Computed values

According to HSE06@PBE, MgCdZnO3 (magnesium cadmium zinc oxide) (#36) has a calculated E_gap of 2.3 eV.
In experiments on BN (phase not stated), the band gap is 6.4 eV (300 K, indirect). According to GFN1-xTB (tight binding), wurtzite BN has a calculated E_gap of 9.7 eV.
According to PBEsol, the (010) facet of NbMnP (niobium manganese phosphide) (#62) (5.4 Å film) has a calculated E_gap of 0.0 eV.
In the lab, bulk GaN (cubic, F-43m) shows a band gap of 3.3 eV. At the MS2 level, zinc-blende GaN (110) (#216) (6.4 Å film) shows a calculated E_gap of 1.8 eV.
According to rSCAN, B2NP (#8) has a calculated E_gap of 0.3 eV.
According to LDA, AgP2SbSe6 (C2) has a calculated E_gap of 0.9 eV.
At the HSE06@PBE level, an atomically thin sheet of ordered Sn0.5Ge0.5Se0.5Te0.5 (#11) (2 layers) shows a calculated E_gap of 1.1 eV.
At the PBEsol level, In2GaAlN4 (Pm) shows a calculated E_gap of 0.8 eV.
When bulk Cu (Fm-3m) is measured, the band gap is 0 eV (a metal, no gap). According to BLYP, Cu (001) (8.9 Å film) has a calculated E_gap of 0.0 eV.
According to PBEsol, Te8Se (100) (#5) (3.7 Å film) has a calculated E_gap of 1.0 eV.
In experiments on bulk HfO2 (phase not stated), the band gap is 5.5 eV (approximate). According to HSE06, tetragonal HfO2 (100) (10.8 Å film) (remark: doubtful: the cells may differ in a second way, such as a distortion that only some of them made, so their differences needn't come from the stated change) has a calculated E_gap of 5.5 eV.
At the PBEsol level, the (11-20) surface of HgCdSeTe (R3m) (9.1 Å film) shows a calculated E_gap of 0.9 eV.
At the mBJ level, CdCO3 (#62) shows a calculated E_gap of 5.6 eV.
At the PBE+D3 level, In3Sb3SeS8 (#8) shows a calculated E_gap of 0.5 eV.
According to PBE, RbAgHfTe3 (rubidium silver hafnium telluride) (#11) has a calculated E_gap of 0.2 eV.
According to PBE, the (0001) surface of Pt2Al3 (P-3m1) (5.2 Å film) has a calculated E_gap of 0.0 eV.
According to r2SCAN+rVV10, AlB2N3 (#38) has a calculated E_gap of 3.8 eV.
As measured, bulk Sb2Te3 (tetradymite, R-3m) has a band gap of 0.3 eV (298 K). At the HSE06+D3(BJ) level, an atomically thin sheet of Sb2Te3 (#166) (1 layer) shows a calculated E_gap of 1.0 eV.
At the HSE06@PBE level, ordered InTe0.25Se0.5S0.25 (#8) shows a calculated E_gap of 1.0 eV.
According to PBE, ordered Ge0.5Si0.5O2 (#20) has a calculated E_gap of 4.4 eV.
At the PBE0@PBE level, a (110) surface slab of InN (indium nitride) (about 11 Å thick, with Al for the outermost In) shows a calculated E_gap of 1.8 eV.
At the HSE06+D3(BJ) level, ordered CdS0.5Se0.5 (11-20) (#156) (4.3 Å film) shows a calculated E_gap of 3.2 eV.
According to PBE, the (0001) surface of beta-Ge3N4 (P63/m) (7.8 Å film) has a calculated E_gap of 0.7 eV.
At the HSE06@PBE level, ordered Hf0.5Zr0.5O2 (100) (#59) (5.4 Å film) shows a calculated E_gap of 4.3 eV.